DFT results

Formula	Symmetry	Case	experimental value	Theory	Result
ordered Sc2In0.5Al0.5	Amm2, no. 38	-	-	r2SCAN meta-GGA	lattice constant a 6.240 Å; lattice constant b 4.960 Å; lattice constant c 8.596 Å; density 4.015 g/cm³; mean distance to the nearest neighbour 2.923 Å; mean distance from Al to its 11 nearest neighbours 3.117 Å
CaAsSe3	P1, no. 1	substitutional C on the As site (C_As) (site 1 of 2), 1/6 substitution	-	DFT (PBEsol)	lattice constant a 5.657 Å; lattice constant b 5.780 Å; lattice constant c 8.307 Å; mean distance from the doped site to its 3 nearest neighbours 1.889 Å; change in volume per atom -0.985 %
Zr2FeIn	P4/mmm	-	-	DFT (PBEsol)	lattice constant a 3.143 Å; lattice constant c 7.520 Å; density 7.893 g/cm³; mean distance to the nearest neighbour 2.816 Å; shortest distance between two atoms 2.709 Å
monoclinic barium bismuthate	C2/m, no. 12	-	a = 4.354 Å (perovskite, pseudo-cubic cell parameter of monoclinic crystal, powder x-ray diffraction, on the paper's own axes); BaBiO3 (orthorhombic): density 7.88 g/cm³	r2SCAN meta-GGA	lattice constant a 10.65 Å; lattice constant b 6.156 Å; lattice constant c 6.214 Å; density 7.880 g/cm³; mean distance to the nearest neighbour 2.262 Å; β of the conventional cell 125.3 °
Nb2PtNi	P4/mmm, no. 123	-	-	r2SCAN meta-GGA	lattice constant a 3.886 Å; lattice constant c 4.016 Å
1T-titanium(IV) sulfide	-	substitutional Ce on the Ti site (Ce_Ti), 1/9 substitution	-	r²SCAN+D3(BJ)	lattice constant a 3.490 Å; lattice constant c 5.699 Å; mean distance from the doped site to its 6 nearest neighbours 2.646 Å; change in volume per atom 5.205 %
ScAlTiO5	Cmc2_1, no. 36	substitutional S on the O site (S_O) (site 4 of 5), 1/30 substitution	-	HSE06 hybrid DFT	lattice constant a 3.728 Å; lattice constant b 10.01 Å; lattice constant c 9.852 Å; mean distance from the doped site to its 3 nearest neighbours 2.375 Å; change in volume per atom 2.102 %
BaPd2Ag4	I4/mmm, no. 139	-	-	r2SCAN meta-GGA	lattice constant a 7.104 Å; lattice constant c 5.553 Å
Sb2STe2	Cm, no. 8	substitutional P on the S site (P_S) (3-fold site), 1/6 substitution	-	rev-vdW-DF2	lattice constant a 7.194 Å; lattice constant b 4.164 Å; lattice constant c 19.65 Å; mean distance from the doped site to its 3 nearest neighbours 2.724 Å; change in volume per atom -1.038 %
Ag2Al2STe3	C2	As substituting for S, 1 in 4	-	r2SCAN meta-GGA	lattice constant a 13.11 Å; lattice constant b 6.326 Å; lattice constant c 6.144 Å; mean distance from the doped site to its 4 nearest neighbours 2.483 Å; change in volume per atom 0.662 %
Rh2PdZn3	P4/mmm, no. 123	-	-	r2SCAN meta-GGA	lattice constant a 3.002 Å; lattice constant c 8.976 Å
HfB12	Fm-3m	-	a = 7.377 Å	r2SCAN meta-GGA	lattice constant a 7.373 Å; density 5.108 g/cm³; mean distance to the nearest neighbour 1.755 Å; shortest distance between two atoms 1.673 Å